First-principles data

We ran SCAN on VMoO$_{5}$ (vanadyl molybdate) (P4/n, No. 85) and found that its spin moment of V is 0.62 μB. As measured, it has an ordered moment of 0.41 μB (for V, 2 K, neutron powder diffraction). When bcc vanadium is calculated with PBE0, the spin moment of V is 0.59 μB. We ran vdW-DF2 on V$_{6}$BaO$_{11}$ (P6$_{3}$/mmc, No. 194) and found that its spin moment of V is 1.36 μB. We ran DFT-PBEsol on Magnéli phase V$_{5}$O$_{9}$ (P$\bar{1}$, No. 2) and found that its spin moment of V is 1.18 μB. When Sr$_{2}$V$_{3}$O$_{18}$Se$_{5}$ (Pnma, No. 62) is calculated with B3LYP, the spin moment of V is 0.70 μB. When Au$_{2}$V (Cmcm, No. 63) is calculated with PBE+D3, the spin moment of V is 1.78 μB. We ran revPBE on V$_{4}$O$_{7}$ (tetravanadium heptoxide) (P$\bar{1}$, No. 2) and found that its spin moment of V is 1.29 μB. When V$_{5}$Si$_{3}$ (pentavanadium trisilicide) (I4/mcm, No. 140) is calculated with RPBE, the spin moment of V is 0.00 μB. We ran r2SCAN+D3 on lacunar spinel GaV4Se8 (F-43m) and found that its spin moment of V is 1.27 μB. When V$_{5}$Ge$_{3}$ (I4/mcm, No. 140) is calculated with revPBE, the spin moment of V is 0.00 μB. We ran MS2 on A15 V$_{3}$Ge (Pm$\bar{3}$n, No. 223) and found that its spin moment of V is 0.12 μB. We ran AM05 on V$_{2}$CAs (P6$_{3}$/mmc, No. 194) and found that its spin moment of V is 0.00 μB. When KV4O10 (Cmcm) is calculated with r2SCAN+U, the spin moment of V is 0.29 μB. When VLaI$_{5}$O$_{16}$ (P2$_{1}$/c, No. 14) is calculated with r2SCAN0, the spin moment of V is 0.73 μB. We ran RPBE on D022 Pt$_{3}$V (I4/mmm, No. 139) and found that its spin moment of V is 1.01 μB and its spin moment of Pt is 0.06 μB. When Pt3V (phase not stated) is measured, the ordered moment is 1 μB (for V, 1.7 K, atomically ordered). We ran DFT-PBE on rock-salt vanadium monoxide and found that its spin moment of V is 1.72 μB. We ran r2SCAN+D3 on Rh2VSn (I4/mmm) and found that its spin moment of V is 1.75 μB. When V$_{2}$NaO$_{4}$ (C2/c, No. 15) is calculated with RPBE, the spin moment of V is 1.16 μB. When V$_{4}$AlS$_{8}$ (F$\bar{4}$3m, No. 216) is calculated with BLYP, the spin moment of V is 1.09 μB. When natalyite (VNaSi$_{2}$O$_{6}$) is calculated with r2SCAN0, the spin moment of V is 1.53 μB. We ran rVV10 on full-Heusler VRu$_{2}$Ge and found that its spin moment of V is 0.94 μB. We ran r2SCAN+rVV10 on C15 V$_{2}$Zr and found that its spin moment of V is 1.12 μB. When lacunar spinel V$_{4}$GaS$_{8}$ (F$\bar{4}$3m, No. 216) is calculated with DFT-PBEsol, the spin moment of V is 0.00 μB. In experiments on V4GaS8 (rhombohedral lacunar spinel, R3m), the ordered moment is 0.22 μB (for V, 1.5 K, powder neutron diffraction). When orthorhombic IrV is calculated with revPBE, the spin moment of V is 0.00 μB. We ran RPBE on C40 vanadium disilicide (P6$_{4}$22, No. 181) and found that its spin moment of V is 0.00 μB. When VOCl (vanadium(III) oxychloride) (Pmmn, No. 59) is calculated with optB86b-vdW, the spin moment of V is 1.45 μB. Experiment gives it an ordered moment of 1.3 μB (for V, 2 K, neutron powder diffraction). We ran AM05 on D022 Ni$_{3}$V and found that its spin moment of V is 0.00 μB and its spin moment of Ni is 0.00 μB. When V$_{6}$O$_{13}$ (hexavanadium tridecaoxide) (C2/m, No. 12) is calculated with RPBE (remark: it relaxed far from the starting structure), the spin moment of V is 0.81 μB and the spin moment of O is 0.13 μB. When Pb$_{2}$V$_{3}$O$_{18}$Se$_{5}$ (Pnma, No. 62) is calculated with DFT-HSE06, the spin moment of V is 0.71 μB. We ran PBE+D3 on A15 SnV$_{3}$ and found that its spin moment of V is 0.00 μB. When rock-salt vanadium nitride is calculated with vdW-DF3-opt2, the spin moment of V is 0.00 μB. We ran r2SCAN+rVV10 on calcite-type vanadium borate and found that its spin moment of V is 1.59 μB.